First-principles data

tetragonal NiYSi (I41md, No. 109), Cu-on-Ni substitution (CuNi), substitution level 1/10 by r2SCAN → substitution energy 0.38 eV
triclinic SnPb6PTe6 (P1, No. 1), distant pair by r2SCAN → computed largest gap near E_F 0.745 eV, computed electronic gap between occupied and empty levels 0.000 eV
monoclinic VTi3C2N2 (C2/m, No. 12), (010) slab, thickness t = 6.0 Å by LDA (remark: doubtful: the average over energy may be far from the value at the Fermi level itself, and can even change the other way) → density of states within about 0.2 eV of the Fermi energy 0.488 states/eV per atom
rhombohedral Co2MoSi3 (R3m, No. 160) by r2SCAN → mean atomic volume 13.3 Å³/atom
ScIn2N3 (P3m1), (11-20) surface, 7.0 Å film by r2SCAN → CBM depth below vacuum 3.59 eV
orthorhombic Al4CuNiCo2 (Amm2, No. 38), neutral Al vacancy (VAl) (site 1 of 2), 32-atom cell, chemical potentials of the pure elements by LDA (remark: doubtful: it includes the strain energy of another functional's geometry) → formation enthalpy 1.81 eV
rhombohedral Ti3VC3N (R3m, No. 160), neutral antisite C on the N sublattice (C_N), 32-atom supercell by HISS → density of states within about 0.4 eV of the Fermi energy 0.205 states/eV per atom
monoclinic AuAgSr2O4 (C2/m, No. 12) by HSE06 → computed largest gap near E_F 2.661 eV, computed electronic gap between occupied and empty levels 2.661 eV
Hg3Zn2Te5 (F222), Cd substituting for Zn, 1 in 6 by r2SCAN → a 6.401 angstrom, b lattice parameter 6.403 angstrom, c 32.21 angstrom, average nearest-neighbor distance at the 4-coordinate dopant site 2.838 angstrom, ΔV_atom/V_atom 1.382 %
monoclinic BiNiF5 (C2/c, No. 15), Pb-on-Bi substitution (PbBi), substitution level 1/4 by HSE06 (remark: not the ground state; doubtful: the cell isn't fully relaxed) → computed largest gap near E_F 3.490 eV, computed electronic gap between occupied and empty levels 1.383 eV, total spin moment per cell 7 Bohr magnetons, largest local magnetic moment (spin contribution) 1.789 Bohr magnetons
Rb2KAt3 (P-3m1), (11-20) surface, 10.4 Å film by r2SCAN → ionisation energy 5.31 eV
zinc-blende HgSe, Sc substituting for Hg, 1 in 16 by r2SCAN → a 6.199 angstrom, average nearest-neighbor distance at the 4-coordinate dopant site 2.596 angstrom, ΔV_atom/V_atom 0.707 %
zinc-blende lithium bromide, neutral Kr at an interstitial site (Kr_i), 54-atom supercell by DD-RSH-CAM → computed largest gap near E_F 7.241 eV, computed electronic gap between occupied and empty levels 7.241 eV; vs experiment: undoped LiBr (Fm-3m): band gap = 7.6 eV
A15 chromium metal, substitutional Y impurity (YCr) (12-fold site), substitution level 1/32 by LDA → density of states within about 0.4 eV of the Fermi energy 0.998 states/eV per atom
tetragonal AuScBa (P4/nmm, No. 129), (100) slab, thickness t = 9.6 Å by rev-vdW-DF2 (remark: doubtful: it includes the strain energy of another functional's geometry) → surface energy γ 0.81 J/m^2
Zr2Sn2S3Se5 (P3m1), neutral Se vacancy (site 5 of 5), 36-atom cell, from the pure elements by SevenNet-l3i5 (machine-learned potential) (remark: doubtful: it includes the strain energy of another functional's geometry) → formation enthalpy 2.44 eV
cubic Ag26Ge (Fm-3m, No. 225) by HSE06 → density of states within about 0.4 eV of the Fermi energy 0.239 states/eV per atom
trigonal SnPbK2As2 (P3m1, No. 156), (11-20) slab, thickness t = 10.5 Å by HSE06 → ionisation energy 3.69 eV
rhombohedral Sn4AuNi2 (R-3m, No. 166), Pd-on-Sn substitution (PdSn) (10-fold site), substitution level 1/16 by HSE06 → density of states within about 0.4 eV of the Fermi energy 0.294 states/eV per atom
tetragonal Ga4ZnMg5 (P4/mmm, No. 123), neutral Ga vacancy (VGa) (site 2 of 2), 40-atom cell, chemical potentials of the pure elements by PET-OMat-S (machine-learned potential) (remark: doubtful: it relaxed to a cell whose proportions differ from the given one's by over 8%) → formation enthalpy 0.41 eV
tetragonal PtRh2Nb (P4/mmm, No. 123), neutral Pt vacancy (VPt), 32-atom supercell by HSE12 → density of states within about 0.4 eV of the Fermi energy 0.419 states/eV per atom
rhombohedral Al5Ga3P2As6 (R3m, No. 160), Mg-on-Al substitution (MgAl) (site 4 of 5), substitution level 1/15 by PBEsol → substitution energy 0.87 eV
trigonal discandium carbide (P-3m1, No. 164), Sb-on-Sc substitution (SbSc), substitution level 1/18 by HSE06 → density of states within about 0.4 eV of the Fermi energy 0.513 states/eV per atom
trigonal Y2SrS3 (P-3m1, No. 164) by PBEsol → mean atomic volume 22.0 Å³/atom